Q: What does HSE06 hybrid DFT give for Ag4CdHf2OF12 (space group C2/m, #12)?
A: The theoretical minimum direct band gap is 3.81 eV and the theoretical energy gap including spin-orbit interaction is 3.70 eV.

Q: What does DFT (PBEsol) give for La2ThV2N6 (space group I4/mmm)?
A: The shear modulus G is 96 GPa and the modulus of elasticity in tension is 248 GPa.

Task: estimate the r2SCAN meta-GGA result for LiPt4Sn7 (space group P-43m, #215).
Answer: atomic volume 21.9 Å3/atom

Task: estimate the r2SCAN meta-GGA result for the In2SeS2 (110) surface (space group I41md, #109).
Answer: surface energy σ 0.36 J/m²

Measurements on Ir (Fm-3m) find a volume of 14.15 Å³/atom (diffraction).
Task: estimate the r2SCAN meta-GGA result for iridium (space group P63/mmc, #194).
Answer: atomic volume 14.2 Å3/atom

Task: estimate the HSE06 hybrid DFT result for strontium manganese trioxide (space group Pm-3m, #221).
Answer: net magnetization 0.00 μB/atom

Task: estimate the r2SCAN+rVV10 result for Tl2TiO5 (space group Pnma).
Answer: B0 131 GPa

Task: estimate the r2SCAN meta-GGA result for Mg3WN4 (space group Pnma, #62).
Answer: atomic volume 13.1 Å3/atom

In experiments on Be2SiO4 (phenacite, R-3), the shear modulus is 98.9 GPa (single crystal, 298 K, isotropic average).
Task: estimate the r2SCAN meta-GGA result for beryllium orthosilicate (space group P-1, #2).
Answer: shear modulus G 101 GPa and modulus of elasticity in tension 257 GPa

Task: estimate the r2SCAN+rVV10 result for Al4SnTe4 (space group I-4).
Answer: B0 35 GPa

Task: estimate the r2SCAN meta-GGA result for Hf3BOTe (space group Pmma, #51).
Answer: formation energy -1.29 eV/atom

Q: What does r2SCAN meta-GGA give for CsRbBa2Hf2Ta2O12 (space group P-4m2, #115)?
A: The B0 is 175 GPa.

Task: estimate the r2SCAN meta-GGA result for CuMgScS3 (space group R3m, #160).
Answer: formation energy -1.51 eV/atom

Task: estimate the HSEsol result for LiMgAlSi3As6 (space group P21, #4).
Answer: formation energy -0.36 eV/atom

Task: estimate the r2SCAN meta-GGA result for the (001) surface of KLa4AlTiTa4O20 (space group P-1).
Answer: ionisation energy 6.99 eV

Q: What does r2SCAN meta-GGA give for Re2PtN (space group P-6m2, #187)?
A: The net magnetization is 0.00 μB/atom.

Q: What does HSE06 hybrid DFT give for Lu2Y2Zr3N8 (space group P41212)?
A: The theoretical minimum direct band gap is 1.81 eV, the theoretical density is 7.29 g/cm³ and the energy relative to competing phases is 50 meV/atom.

Task: estimate the B3LYP result for BeCd7SnSi7As12P4 (space group P1, #1).
Answer: formation energy -0.20 eV/atom

Q: What does HSE06 hybrid DFT give for KPaO3 (space group Pm-3m)?
A: The theoretical bandgap energy is 5.02 eV.

Q: What does r2SCAN+rVV10 give for KS9 (space group C2/c, #15)?
A: The net magnetization is 0.00 μB/atom.

Q: What does r2SCANh give for SrLa3Cr2Ru2O12 (space group P1)?
A: The formation energy is -2.74 eV/atom.

Task: estimate the r2SCAN+D4 result for GeSi4As (space group R-3m, #166).
Answer: formation energy 0.05 eV/atom

Q: What does r2SCAN meta-GGA give for the Sr10Ca2Al14O32Te (130) surface (space group I-4, #82)?
A: The surface energy σ is 1.14 J/m².

Task: estimate the r2SCAN+rVV10 result for RbZnSb (space group P4/nmm).
Answer: theoretical density 4.98 g/cm³, cohesive energy Ec 2.21 eV/atom and total density of states (TDOS) at EF 0.142 per eV per atom